Computed values

## Ca₃AgRuO₆ (R-3c, #167)
r²SCAN results
net magnetization: 0.00 μB/atom

## LaMg2AsS5 (C2)
r²SCAN+rVV10 results
crystal density: 3.77 g/cm3
formation energy ΔEcp relative to the most competing phases: 45 meV per atom
cohesive energy per atom: 4.40 eV/atom

## (100) SrFe₂O₄ surface (P2₁, #4)
r²SCAN+U results
valence band maximum below the vacuum level: 4.74 eV

## Fe₅In₃O₁₂ (P-31m, #162)
r²SCAN+U results
bulk modulus K: 190 GPa

## BaLa₂MoO₆ (P2₁, #4)
r²SCAN results
E_f: -3.05 eV/atom

## BiGaO₃ (Pnma, #62)
r²SCAN, harmonic results
r2SCAN frequency of the lowest optical mode at Γ (negative values denote imaginary frequencies): -53 cm⁻¹
max. phonon frequency at q = 0 (r2SCAN, without NAC): 654 cm⁻¹
DFT (r2SCAN) frequency of the lowest-lying period-doubling lattice mode (imaginary taken as negative): -58 cm⁻¹
largest imaginary phonon frequency (r2SCAN, given as negative, 0 if none): -58 cm⁻¹
highest phonon frequency calculated with r2SCAN: 654 cm⁻¹

## RbNdTa2O6 (P21/c)
r²SCAN results
remark: 4f moments left out
net magnetization: 0.00 μB/atom

## Pd4Ge3Te5 (R3)
r²SCAN+rVV10 results
E_f: -0.30 eV/atom

## CuAu₅Se₃ (Pnma, #62)
r²SCAN+rVV10 results
volume: 21.3 Å³/atom

## CoF₃ (C2/m, #12)
r²SCAN+U results
E_f: -2.12 eV/atom
experiment: CoF3 (R-3c): formation enthalpy -790 kJ/mol (298 K)

## Ni₄O₃(OH)₂ (P-3m1, #164)
r²SCAN+U+rVV10 results
site magnetic moment (max.): 1.68 μB
saturation magnetization: 0.00 T
lowest energy among non-FM spin configurations, referenced to FM: -82 meV per magnetic atom

## Mn₂CoGe₂ (P-6m2, #187)
r²SCAN results
crystal density: 7.12 g/cm3
formation energy ΔEcp relative to the most competing phases: 40 meV per atom
cohesive energy per atom: 3.95 eV/atom
electronic DOS g(EF): 0.41 per eV per atom

## SbAs (R-3m, #166)
rev-vdW-DF2 results
computed E_gap: 0.00 eV
experiment: SbAs (R3m): band gap 0 eV (metallic, no gap)

## Fe3ZnAl4 (Im-3m)
GGA-PBEsol results
bulk modulus K: 170 GPa

## Cu₄HfO₄ (P4₁22, #91)
r²SCAN results
volume: 12.7 Å³/atom

## Zr₃N₄ (C2/m, #12)
HSE results
computed minimum direct energy gap: 1.73 eV
experiment: Zr3N4 (cubic (c-Zr3N4), I-43d): band gap 1.6 eV

## SrAg2F4 (P4/nmm)
r²SCAN+rVV10 results
net magnetization: 0.00 μB/atom

## Ba₅CAs₂ (C2, #5)
r²SCAN results
E_f: -0.84 eV/atom

## GeW₂S₆ (Pm, #6)
r²SCAN+rVV10 results
net magnetization: 0.00 μB/atom

## TeS₂ (P-3m1, #164)
r²SCAN+rVV10 results
crystal density: 4.32 g/cm3
formation energy ΔEcp relative to the most competing phases: 85 meV per atom
cohesive energy per atom: 2.80 eV/atom

## PrZn₃WN₅ (P2₁3, #198)
r²SCAN results
E_f: -0.56 eV/atom

## BaBiPdNbO₆ (R3, #146)
HSE results
computed E_gap: 3.01 eV

## Ga₂Mo₄O₉ (P-3, #147)
r²SCAN+U results
site magnetic moment (max.): 1.72 μB
saturation magnetization: 0.00 T
lowest energy among non-FM spin configurations, referenced to FM: -273 meV per magnetic atom

## Mn₃B (P4₂/n, #86)
r²SCAN results
crystal density: 7.10 g/cm3
cohesive energy per atom: 4.13 eV/atom
electronic DOS g(EF): 0.578 per eV per atom

## Sc3C4 (C2/m)
r²SCAN results
volume: 12.1 Å³/atom

## Th₂HfZr₃Se₆S₆ (P-1, #2)
r²SCAN+rVV10 results
E_f: -1.76 eV/atom

## IrSiO₄ (P1, #1)
r²SCAN results
net magnetization: 0.00 μB/atom

## MnPd₅Pt₃ (P31m, #157), double counting: fixed, bands: r2scan, kelvin: 600
r²SCAN+DMFT at 600 K with a fixed double counting results
minimum of the magnetic-ion character at the VBM and at the CBM (DMFT, 0 if gapless or if the gap is set by a wide band): 0.00 %
DMFT average long-lived local moment per Mn atom: 4.10 μB

## Hg₂CdF₆ (Cmce, #64)
r²SCAN results
elastic shear modulus: 21 GPa
Young's modulus E: 57 GPa

## Mg2InC (P4/mmm)
r²SCAN results
E_f: 0.20 eV/atom

## Ca₄HfAs₄ (C2/m, #12)
r²SCAN results
volume: 26.0 Å³/atom

## CuCrVSe₄ (Imma, #74)
r²SCAN+rVV10 results
E_f: -0.75 eV/atom